Q: What does r2SCAN meta-GGA give for α-Na2S2?
A: The calculated band gap is 1.19 eV.

Task: estimate the HSE06 hybrid DFT result for SnCuCl3 [R3c, no. 161].
Answer: calculated band gap 3.54 eV

Q: What does HSE06 hybrid DFT give for BiLuCl6 [P-6, no. 174]?
A: The calculated band gap is 4.39 eV.

Q: What does evGW0 give for Ca2C3 [C2/m, no. 12]?
A: The calculated band gap is 2.22 eV.

Q: What does HSE06 hybrid DFT give for La2ZnPtO6 [R-3]?
A: The calculated band gap is 3.53 eV.

Task: estimate the HSE06 hybrid DFT result for RbVF3 [Pm-3m].
Answer: calculated band gap 4.14 eV

Task: estimate the r2SCAN meta-GGA result for ReTaY2N6 [Pc, no. 7].
Answer: calculated band gap 1.14 eV

Task: estimate the DFT (PBE) result for YBO2Se [Cmc2_1, no. 36].
Answer: calculated band gap 2.39 eV
Experiment gives it a band gap of 3.45 eV (optical).

Task: estimate the r²SCAN+rVV10 result for CaPbTeO6 [P42nm].
Answer: calculated band gap 0.72 eV

Q: What does HSEsol give for LaTlSe2 [Pmmn, no. 59]?
A: The calculated band gap is 1.52 eV.

Task: estimate the r²SCAN+rVV10 result for Tl3CsTe4 [P4/mcc, no. 124] (non-spin-polarized).
Answer: calculated band gap 0.51 eV

Task: estimate the HSE06 hybrid DFT result for chalcopyrite CdSiAs2 [I-42d, no. 122].
Answer: calculated band gap 1.44 eV
In experiments on CdSiAs2 (I-42d), the band gap is 1.55 eV (chalcopyrite, at Γ).

Q: What does HSE06 hybrid DFT give for Cs3ZnBr5 [I4/mcm]?
A: The calculated band gap is 5.06 eV.

Q: What does HSE06 hybrid DFT give for scheelite-type TcKO4?
A: The calculated band gap is 4.77 eV.

Task: estimate the r²SCAN+U result for PbO [P4/nmm].
Answer: calculated band gap 1.84 eV
When it is measured, the band gap is 1.9 eV (litharge (α, tetragonal)).

Task: estimate the r2SCAN meta-GGA result for Mg2S5 [Pc, no. 7].
Answer: calculated band gap 1.96 eV

Q: What does DFT (PBE) give for Mo2Na3Cl9 [R32, no. 155]?
A: The calculated band gap is 1.53 eV.

Task: estimate the r²SCAN+U+rVV10 result for Fe3O2Br5 [Cm].
Answer: calculated band gap 1.86 eV

Task: estimate the HSE06 hybrid DFT result for Rb2LiAlF6 [R-3m].
Answer: calculated band gap 9.97 eV

Q: What does r2SCAN meta-GGA give for RhNi2CaB2 [P6/mmm, no. 191]?
A: The calculated band gap is 0.00 eV.

Q: What does r2SCAN meta-GGA give for Y2ScB4N [R-3m]?
A: The calculated band gap is 0.00 eV.

Task: estimate the r²SCAN+rVV10 result for BiAuBa2 [I4/mmm, no. 139].
Answer: calculated band gap 0.17 eV

Task: estimate the r²SCAN+rVV10 result for SnCsBSe3 [P-1, no. 2].
Answer: calculated band gap 1.92 eV

Q: What does HSEsol give for YRbSe2 [R-3m, no. 166]?
A: The calculated band gap is 2.67 eV.

Q: What does DD-RSH-CAM with spin-orbit coupling give for Ra3As2S8 [C2/c, no. 15]?
A: The calculated band gap is 3.50 eV.

Task: estimate the HSE06 hybrid DFT result for TaNa3O4 [C2/c, no. 15].
Answer: calculated band gap 6.28 eV

Q: What does r²SCANh give for CoF3 [Ibam]?
A: The calculated band gap is 2.88 eV.

Task: estimate the r²SCANh result for BeSiN2 [Pm].
Answer: calculated band gap 5.87 eV

Q: What does HSE06 hybrid DFT give for La2TeI4 [P21/m]?
A: The calculated band gap is 2.11 eV.

Task: estimate the r²SCAN+rVV10 result for TlCsCl3 [R-3, no. 148].
Answer: calculated band gap 1.35 eV
Measurements on TlCsCl3 (perovskite) find an optical gap of 2.5 eV (approximate).

Task: estimate the HSE06 hybrid DFT result for Mo3Li4O11 [C2, no. 5].
Answer: calculated band gap 4.97 eV

Task: estimate the HSE06 hybrid DFT result for PbCsCl3 [P2_1/m, no. 11].
Answer: calculated band gap 4.00 eV